DFT results

## Y2InSn (space group No. 38)
LDA results
remark: doubtful: it includes the strain energy of another functional's geometry
formation enthalpy: -0.71 eV per atom

## MgZn2O3 (space group No. 44)
SevenNet-l3i5 (machine-learned potential) results
average volume per atom: 12.3 A^3/atom

## NaAgLiRhH6 (space group P3m1)
PET-OMat-S (machine-learned potential) results
bulk elastic modulus: 19 GPa

## GaAlB2P4 (space group No. 6), -2.4% (100) biaxial strain
PBE0 results
calculated band gap Eg: 1.55 eV

## CoSn2 (space group No. 140), +3% [110] uniaxial strain
CHGNet 0.3.0 (machine-learned potential) results
lowest optical-branch frequency at the BZ center (negative for an imaginary mode): 37.23 1/cm

## Pb3Sn2S2Se3 (space group No. 160), -0.5% (11-20) biaxial strain
r2SCAN+rVV10 results
average volume per atom: 26.8 A^3/atom

## NbAu4 (space group I4/m), -1.6% uniaxial strain along [001]
WC results
density of electronic states g(E) within roughly 0.2 eV on either side of the Fermi level: 0.970 states/eV per atom

## Ca3Ga6BiSb2 (space group No. 12)
GGA-PBEsol results
Ga-site bond length averaged over the 12 nearest neighbours: 3.173 Å

## Rb2LiAgThO4 (space group Cm)
HSE results
calculated lowest direct band-gap energy E_dir: 4.107 eV

## D03 Fe3Ge, -2.4% [111] uniaxial strain
GGA-PBEsol results
average volume per atom: 11.0 A^3/atom
measured: unstrained Fe3Ge (P63/mmc): volume = 12.21 Å³/atom (diffraction)

## ZrIn3 (space group No. 139), +2.4% (001) biaxial strain
PET-MAD-S 1.6 (machine-learned potential) results
average volume per atom: 22.9 A^3/atom

## chalcopyrite CuGaTe2 (space group I-42d)
r2SCAN0 results
calculated lowest direct band-gap energy E_dir: 2.317 eV
measured: band gap = 1.18 eV (chalcopyrite)